Simulation summary

Q: What does r²SCAN give for ZnGaAlS$_{2}$O$_{2}$ (C2)?
A: The mean atomic volume is 16.4 Å³/atom.

Task: estimate the r²SCAN-L result for TaAl$_{2}$ (P4/mmm).
Answer: mean atomic volume 21.1 Å³/atom

Task: estimate the mBEEF result for PdRu$_{7}$Si$_{4}$ (I$\bar{4}$2m).
Answer: mean atomic volume 14.4 Å³/atom

Q: What does r²SCAN give for Cd4S3Se (I4/mmm) (+2% uniaxial strain along [100])?
A: The mean atomic volume is 21.2 Å³/atom.

Q: What does rev-vdW-DF2 give for Hf2Zr2S3Se5 (P3m1) (-1.5% biaxial strain in the (0001) plane)?
A: The mean atomic volume is 23.4 Å³/atom.

Q: What does r²SCAN+rVV10 give for WSTe (C2/m)?
A: The mean atomic volume is 21.9 Å³/atom.

Task: estimate the r²SCAN result for Sr3V2O8 (R-3m).
Answer: mean atomic volume 14.1 Å³/atom
In experiments on it, the volume is 14.10 Å³/atom (diffraction).

Task: estimate the GGA-PBEsol result for Nb$_{5}$VN$_{3}$ (Cm).
Answer: mean atomic volume 12.7 Å³/atom

Task: estimate the HSE result for Zr4SiC2Sb (P-6m2).
Answer: mean atomic volume 16.8 Å³/atom

Q: What does PET-MAD-S 1.6 (machine-learned potential) give for LiCa$_{2}$AgCl$_{6}$ (R3)?
A: The mean atomic volume is 24.6 Å³/atom.

Task: estimate the MACE-MPA-0 (machine-learned potential) result for In$_{3}$Al$_{2}$N$_{2}$P$_{3}$ (R3m).
Answer: mean atomic volume 19.8 Å³/atom

Task: estimate the HSE result for SrCa$_{5}$Se$_{6}$ (C2/m).
Answer: mean atomic volume 27.0 Å³/atom

Q: What does PET-OMAD-S (machine-learned potential) give for monoclinic BaCO$_{3}$?
A: The mean atomic volume is 15.5 Å³/atom.
In experiments on BaCO3 (Pnma), the volume is 15.22 Å³/atom (diffraction).

Task: estimate the HSE result for SiSn (P63mc) (-0.5% biaxial strain in the (0001) plane).
Answer: mean atomic volume 26.9 Å³/atom

Q: What does r²SCAN give for ZrGa$_{2}$Al$_{3}$ (P$\bar{4}$m2)?
A: The mean atomic volume is 18.0 Å³/atom.

Q: What does HSE give for ordered Cs₀.₅Na₀.₅Cl (P4/nmm)?
A: The mean atomic volume is 33.9 Å³/atom.